DFT results

InAl3P2As2 in Pmm2, on the lattice of GaAl3P2As2 / HSE06 / computed direct band gap 1.989 eV
Mg2CdZnO4 in P-4m2, -1% uniaxial strain along [001] / M06-SX / computed direct band gap 3.198 eV
La4Se3O4 in Amm2, ε_biax = -1.6% in the (010) plane / r²SCAN / computed direct band gap 1.537 eV; vs measured: unstrained La4Se3O4 (Amm2): band gap = 1.9 eV (powder, diffuse reflectance)
In2ZrCl6 in P-3m1 / MS2 / computed direct band gap 3.049 eV